First-principles data

* LaIrS3 in Pnma: r²SCAN bulk modulus 103 GPa
* VPd6Tl in Fm-3m: r²SCAN bulk modulus 160 GPa
* AlN in F-43m: r²SCAN+rVV10 bulk modulus 212 GPa; vs observed: AlN (hexagonal, P63mc): bulk modulus 207.9 GPa
* YReFe2B2 in R-3m: r²SCAN bulk modulus 164 GPa
* ordered Ge0.75Si0.25O2 in C2/m: r²SCAN bulk modulus 266 GPa
* ThSb in Fm-3m: r²SCAN+rVV10 bulk modulus 87 GPa; vs observed: bulk modulus 84 GPa (high-pressure X-ray diffraction)
* Sr5CaRu3H18 in I-4m2: r²SCAN bulk modulus 54 GPa
* Au3GaO4 in Cmmm: r²SCAN bulk modulus 157 GPa
* Fr2KSb in F-43m: r²SCAN+rVV10 bulk modulus 14 GPa
* Sc2S3 in R-3c: r²SCAN bulk modulus 88 GPa
* YMn2GeC in Cmcm: r²SCAN bulk modulus 98 GPa
* Lu2BeO4 in Fd-3m: r²SCAN bulk modulus 144 GPa
* B5C2 in Pnma: r²SCAN bulk modulus 255 GPa
* Sc3VFe5 in C2/c: r²SCAN bulk modulus 105 GPa
* FeNi4GaTe2 in R3m: r²SCAN bulk modulus 43 GPa
* Li8Mn3Sn4O15 in C2/m: r²SCAN+U bulk modulus 107 GPa